Computed values

cubic Laves phase Ni2Gd
functional: TM
density of states within about 0.4 eV of the Fermi level: 0.666 states/eV per atom
spin polarisation near the Fermi level: 5.41 %
largest spin moment on one atom: 6.817 μB

Ca8AuBi5 intermetallic in I-4, tetragonal, Bi_Ca^0 (site 2 of 2), 28 atoms/cell
functional: SCAN+rVV10
net spin moment of the cell: 0.999 μB
largest spin moment on one atom: 0.092 μB

Sr4CaB3N6 in Im-3m, C substituting for N, 1 in 12
functional: vdW-DF-cx
density of states within about 0.4 eV of the Fermi level: 0.302 states/eV per atom

Sc3SiSe, (100) thin film, film thickness ~15 Å, plane indexed on the ordered lattice, Y replacing the outermost Sc atoms
functional: HISS
remark: doubtful: this k-mesh is coarse for a metal
work function: 2.8 eV

Zr2N2S in P-3m1, trigonal, O_N, on 1 of 12 sublattice sites
functional: DFT-r2SCAN
remark: doubtful
substitution energy: -2.3 eV

WAl12 intermetallic in Im-3, cubic, Cu_Al, on 1 of 48 sublattice sites
functional: DFT-HSE06
remark: doubtful
substitution energy: 0.6 eV

Zr3PdCu2Al3 in P-62m, Ag substituting for Cu, 1 in 12
functional: DFT-HSE06
density of states within about 0.4 eV of the Fermi level: 0.411 states/eV per atom

NbW intermetallic in P4/nmm, tetragonal, (001) face, 6.5 Å thick layer
functional: r2SCAN+SOC
work function: 3.9 eV

Ti3Mo2 intermetallic in R-3m, rhombohedral, (0001) face, 18.3 Å thick layer
functional: r2SCAN+SOC
work function: 3.7 eV

wolframite InTaO4 in P2/c, (001) surface, 10.3 Å film
functional: HSEsol
ionization potential: 7.9 eV

ordered Rb0.2Na0.8I(110) surface in C2/m, monoclinic, 8.8 Å thick layer
functional: r2SCAN+rVV10
electron affinity: 2.1 eV

Ti3Ga intermetallic in Pmmn, orthorhombic, (100) face, 9.2 Å thick layer
functional: DFT-PBEsol
density of states within about 0.2 eV of the Fermi level: 1.235 states/eV per atom

K2S2O5(010) surface in P21/m, monoclinic, 6.1 Å thick layer
functional: DFT-HSE06
mean distance to the nearest neighbour: 1.733 Å
distance between the film's outermost nuclei: 5.282 Å
shortest distance between two atoms: 1.455 Å

CdZnGeO4 in I212121, neutral Ge vacancy, 28-atom cell
functional: vdW-DF-cx
net spin moment of the cell: 4 μB
largest spin moment on one atom: 0.825 μB

Heusler AlCo2Ta
functional: OFR2
density of states within about 0.4 eV of the Fermi level: 0.266 states/eV per atom
spin polarisation near the Fermi level: 83.20 %
largest spin moment on one atom: 1.053 μB
experiment: ordered moment 0.75 μB (for Co)

La2NiGa10 intermetallic in I4/mmm, tetragonal
functional: DFT-PBEsol
volume: 19 Å³ per atom